YB3O6 (Ibam) (-1.2% biaxial strain in the (100) plane) was studied in r2SCAN+SOC, where its calculated Eg (direct) equals 5.946 eV.

the potassium tantalum niobium oxide K₂TaNbO₆ (R3m, #160) was studied in HSE06@PBE, where its calculated Eg (direct) equals 3.857 eV.

Within PBE0, ScYO3 (R3c) (-1.5% uniaxial strain along [0001]) is found to have a calculated Eg (direct) of 6.819 eV.

the cadmium zinc selenide Cd₂ZnSe₃ (Imm2, #44) was studied in PBEsol, where its calculated Eg (direct) equals 0.621 eV. Experiment gives Cd2ZnSe3 (alloy, P63mc) a band gap of 1.99 eV (295 K, photoluminescence).

Within SCAN, HfZrSnO6 (P3m1) is found to have a calculated Eg (direct) of 3.559 eV.

wurtzite AlSb ((112̄0) biaxial strain, ε = -2.4%) was studied in HSE06@PBE, where its calculated Eg (direct) equals 1.265 eV. Measurements on unstrained AlSb (F-43m) find a smallest direct gap of 2.3 eV.

Within HSE06@PBE, Rh2O3(II)-type In₂O₃ is found to have a calculated Eg (direct) of 2.217 eV. Measurements on In2O3 (bixbyite, Ia-3) find a band gap of 2.9 eV (direct).

Ge₃Sn₂SiN₈ (Pm, #6) was studied in HSE06@PBE, where its calculated Eg (direct) equals 2.831 eV.

Ge₄SSe₂Te (Pm, #6) ((001) biaxial strain, ε = +0.5%) was studied in GLLB-SC, where its calculated Eg (direct) equals 1.240 eV.

Ca₄PSbO (I4mm, #107) ((001) biaxial strain, ε = -0.8%) was studied in HSE06@PBE, where its calculated Eg (direct) equals 2.158 eV.

Ge2N2O (Cmc21) was studied in GW (G0W0@PBE), where its calculated Eg (direct) equals 4.782 eV.

ordered W₀.₅Mo₀.₅O₃ (P4mm, #99) (biaxially strained by -1.5% in the (001) plane, cell otherwise fixed) was studied in PBEsol0, where its calculated Eg (direct) equals 1.892 eV.

PtPdSe2S2 (P-1) (-1% uniaxial strain along [001]) was studied in rev-vdW-DF2, where its calculated Eg (direct) equals 0.742 eV.

GeSi5 (P3m1) was studied in PBEsol, where its calculated Eg (direct) equals 1.354 eV.

tetragonal SiS₂ (I4̄2d, #122) ((001) biaxial strain, ε = +1.5%) was studied in GW (G0W0@PBE), where its calculated Eg (direct) equals 4.225 eV.

A two-dimensional (2D) nanosheet of calcium iodide CaI₂ was studied in PBE+D2, where its calculated Eg (direct) equals 4.420 eV.